[DFT (r2SCAN)] TaZrMo2P4 (Amm2): volumetric mass density = 7.745 g/cm^3, avg. NN distance rNN = 2.484 angstrom, a-axis length = 3.311 angstrom, b = 6.567 angstrom, lattice parameter c = 11.59 angstrom, average of the 6 shortest interatomic distances from the Zr site = 2.599 angstrom
[DFT-PBEsol] HfV2N (P4/nmm): bulk modulus B0 = 228 GPa
[OFR2] CuScSi2O6 (R32): computed minimum direct band gap = 1.304 eV
[DFT-PBEsol] CaMg2Ag2 (I4/mmm), -1% biaxial strain in the (100) plane (remark: doubtful: the k-mesh, or the interpolation on it, may be too coarse; without LO-TO splitting): highest optical phonon frequency at Γ = 282 cm^-1
[MACE-MPA-0 (machine-learned potential)] HfTaAlC (P-6m2): second-order elastic constant C44 = 103.2 GPa, νH = 0.250, polycrystalline P-wave velocity = 5.210 km/s, polycrystalline shear wave velocity = 3.009 km/s, Debye temperature ΘD from the average sound velocity = 399.4 K
[hybrid DFT (HSE06)] BaPbSe2 (R-3m): computed minimum direct band gap = 2.267 eV
[HISS] Hf5ZrO6 (P-6), +3% [1-100]/[0001] shear strain (remark: doubtful): computed minimum direct band gap = 0.298 eV
[hybrid DFT (HSE06)] ZnSbAs (P3m1): lowest q = 0 optical phonon frequency ν_opt (minus sign if imaginary) = 84.94 cm^-1
[DFT (r2SCAN)] Sr2RuGa (R3m), under 1.5 GPa pressure: a-axis length = 4.239 angstrom, lattice parameter c = 24.10 angstrom, volumetric mass density = 4.597 g/cm^3, avg. NN distance rNN = 2.836 angstrom, shortest Ru–neighbor distance in the first coordination shell = 2.447 angstrom, first-shell Ru bond distance (max.) = 2.447 angstrom
[optB88-vdW] Zr2CuSb3 (P-4m2): D(E) averaged from about 0.2 eV below to about 0.2 eV above EF = 0.559 states/eV per atom
[MS0] Cd2Mg3S3Se2 (R3m): ΔHf = -1.2 eV atom⁻¹
[DFT (r2SCAN)] LaCuZnAl2 (I-4m2): bulk resistivity × MFP, c direction = 11.56 10⁻¹⁶ Ω m²
[DFT (r2SCAN)] beta-LiAl, +2.25% biaxial strain parallel to (110), zero out-of-plane strain: ρ(300 K) = 39 uOhm cm; vs measured: unstrained LiAl (Fd-3m): resistivity = 27 μΩ cm (295 K)
[PET-MAD-S 1.6 (machine-learned potential)] ordered LuTe0.5S0.5 (R3m): isotropic shear modulus μ (Hill approximation) = 50.92 GPa, VRH-averaged elastic modulus E = 126.9 GPa, second-order elastic constant C11 = 135.1 GPa, second-order elastic constant C12 = 41.91 GPa, second-order elastic constant C13 = 62.70 GPa, second-order elastic constant C33 = 149.6 GPa
[r2SCAN+rVV10+SOC] Mg2Zr2Cd (I4/mmm): atomic volume = 22 A^3/atom
[MACE-MPA-0 (machine-learned potential)] BaZn2O3 (Immm): atomic volume = 14 A^3/atom
[DFT (r2SCAN)] CsKLi2ZrS4 (P2): lowest q = 0 optical phonon frequency ν_opt (minus sign if imaginary) = 14.65 cm^-1, one-third of the trace of the high-frequency dielectric tensor = 3.460, directionally averaged long-wavelength refractive index = 1.860
[PET-OMAD-S (machine-learned potential)] Ta2WV (P4/mmm): ΔHf = 0.0 eV atom⁻¹
[DFT (r2SCAN)] K2CuIrH6 (P-3m1) (remark: doubtful): orientationally averaged effective hole mass (harmonic average) = 2.051 m_0
[hybrid DFT (HSE06)] Y2O2Te (P-3m1): ΔHf = -3.1 eV atom⁻¹
[OFR2] AuSiAs (R3m): atomic volume = 22 A^3/atom
[DFT (r2SCAN)] CuGeF6 (P-1): atomic volume = 12 A^3/atom
[hybrid DFT (HSE06)] BaBi2Se4 (R-3m): computed minimum direct band gap = 1.131 eV
[DFT-PBEsol] Bi2O2Te (I4/mmm), ε = +3% along [001], all other strain components zero (remark: without LO-TO splitting): highest optical phonon frequency at Γ = 388 cm^-1